tetragonal Sc3Pd2Ga (space group P4/mmm)
functional: hybrid DFT (HSE06)
calculated band gap: 0.0 eV

ZnSnBi2 (space group I-42d)
functional: DFT (LDA)
electronic DOS in a window of about ±0.2 eV centered on the Fermi energy: 0.116 states/eV per atom
shear modulus (VRH average): 19.65 GPa
Hill Young's modulus EH: 51.29 GPa
C11: 60.91 GPa
C12: 35.60 GPa
C13: 34.73 GPa

monoclinic Sr2ZnIn3 (space group Cm)
functional: DFT (r2SCAN)
mean Zn-site bond distance (CN = 4): 2.856 Å

CuAlSe2 (space group P42/m)
functional: DFT (LDA)
cell volume per atom: 23 Å3/atom
observed: CuAlSe2 (I-42d): volume 21.54 Å³/atom (diffraction)

WAlSeS3 (space group Amm2)
functional: SOGGA
remark: doubtful: the cell and its end members may not have kept one structure
mixing enthalpy with respect to Cmmm WAlS4 and Cmmm WAlSe4: 9.689 meV per atom

trigonal LaAuZnSb2 (space group P3m1)
functional: r2SCAN+D3(BJ)-ATM
E_form: -0.7 eV per atom

orthorhombic Mg2CdTi3Ru3Ir3 (space group Imm2)
functional: AM05
cell volume per atom: 15 Å3/atom

Ti2TaAl3 (space group P2/m)
functional: TM
calculated band gap: 0.0 eV